Calculated properties

| Formula | Symmetry | Case | Theory | Remark | Result | experiment |
|---|---|---|---|---|---|---|
| BiCd₂MgClI₂ | Pm | - | r²SCAN+SOC | - | energy of formation -0.78 eV per atom | - |
| IrAsS | Pca2₁ | - | PBEsol | without LO-TO splitting | top optical phonon 396 cm⁻¹ | - |
| AgCa₂LiBr₆ | R3 | cell parameters taken from LiCa₂AgCl₆ | r2SCAN | - | mean distance to the nearest neighbour 2.629 Å; mean distance from the Br site to its 4 nearest neighbours 2.732 Å | - |
| HInS₂ | R3m | - | r2SCAN | - | energy of formation -0.50 eV per atom | - |
| SnInF₅ | Immm | +0.75% isotropic strain within the (001) plane | r2SCAN | - | lowest optical phonon at the zone centre (negative if imaginary) 14.54 cm⁻¹; mean electronic relative permittivity 2.563; long-wavelength refractive index (mean over directions) 1.601 | - |
| Cs₂GeP₂ | Ibam | - | DD-r²SCANH+SOC | - | calculated band gap 2.44 eV | - |
| Ag₃LiCs₂Cl₄I₂ | P1 | - | r2SCAN | - | mean electron mass 0.48 electron masses | - |
| HgBa₂O₃ | R3̄m | - | PET-OMat-S+D3(BJ) (machine-learned potential) | - | bulk modulus 57 GPa | - |
| YPd5Sn | P4/mmm | - | HSE06 | - | calculated band gap 0.00 eV | - |
| CaK₂GeO₄ | I4̄ | - | SevenNet-l3i5 (machine-learned potential) | - | bulk modulus 42 GPa | - |
| Cu2HgSiSe2Te2 | C2 | - | HSE06 | - | energy of formation -0.32 eV per atom | - |
| In₂ScTe₂S₂ | Cm | - | HSE06 | - | density of states within about 0.4 eV of the Fermi level 0.243 states/eV per atom; energy of mixing from Sc3Te2S2 and In3Te2S2 in the C2/m structure 23.59 meV/atom | - |
| Cu₂ZrGe₂ | Fmmm | - | LDA | - | density of states within about 0.4 eV of the Fermi level 0.310 states/eV per atom | - |
| CdHgZn2Se4 | P3m1 | - | TM | - | hole mass (harmonic mean over directions) 0.163 m_e | - |
| Li3CeBi2 | P-3m1 | +0.75% biaxial strain in the (10-10) plane | r2SCAN | - | volume 24.5 Å³ per atom | unstrained Li3CeBi2 (P-3m1): volume = 23.63 Å³/atom (200 K, diffraction) |
| Ir₃Ru | I4/mmm | - | vdW-DF-cx | - | density of states within about 0.2 eV of the Fermi level 0.940 states/eV per atom; mean Fermi velocity 6.477 10⁵ m/s | - |
| CoAgP | P4/nmm | - | LDA | doubtful | energy of formation -0.29 eV per atom | - |
| Al₆AgCuW₄ | C2/m | - | PBEsol | - | elastic Debye temperature 344.2 K | - |
| AgC₄N₃ | Ima2 | - | PET-OMat-S+D3(BJ) (machine-learned potential) | without LO-TO splitting | top optical phonon 2291 cm⁻¹ | - |
| Al₂ZnLaSi | I4mm | - | r²SCAN-L | - | density of states within about 0.2 eV of the Fermi level 0.494 states/eV per atom | - |
| Ru2InSn | P4/mmm | - | PET-OMAD-S (machine-learned potential) | - | energy of formation -0.07 eV per atom | - |
| CuInSrS₃ | Cmcm | - | r2SCAN | - | density 4.806 g/cm³; mean distance to the nearest neighbour 2.496 Å; lattice constant a 3.887 Å; lattice constant b 12.73 Å; lattice constant c 10.12 Å; mean distance from the In site to its 6 nearest neighbours 2.664 Å | - |
| In₃CuNi₂ | P3̄m1 | - | r2SCAN | - | density of states within about 0.2 eV of the Fermi level 0.303 states/eV per atom | - |
| Hf₃S₃SeTe₂ | P31m | - | r²SCAN+D3(BJ) | - | volume 25.9 Å³ per atom | - |